First-principles data

At the DFT (PBEsol) level, Sc4As3S (space group #65) shows an average volume per atom of 19.1 Å³/atom.

According to r2SCAN meta-GGA, AgPbTeF (space group #129) (3 GPa) has an average volume per atom of 21.6 Å³/atom.

According to PET-OMAD-S (machine-learned potential), GaB3P4 (space group #8) has an average volume per atom of 13.5 Å³/atom.

At the r2SCAN meta-GGA level, FeCu4In intermetallic (space group #216) (remark: not the ground state) shows an average volume per atom of 13.5 Å³/atom.

At the HSE12+SOC level, gamma-titanium aluminide shows an average volume per atom of 16.0 Å³/atom.

According to HSE06 hybrid DFT, CaO (calcium oxide) (space group #136) has an average volume per atom of 18.4 Å³/atom. Measurements on CaO (Fm-3m) find a volume of 13.95 Å³/atom (298 K, diffraction).

At the r2SCAN meta-GGA level, Ba2Sr2Ti2Te7Se (space group #1) (4 GPa) (remark: doubtful: it relaxed to a cell whose proportions differ from the given one's by over 8%) shows an average volume per atom of 32.4 Å³/atom.

At the r2SCAN meta-GGA level, Al3PAsSb (space group #8) shows an average volume per atom of 24.1 Å³/atom.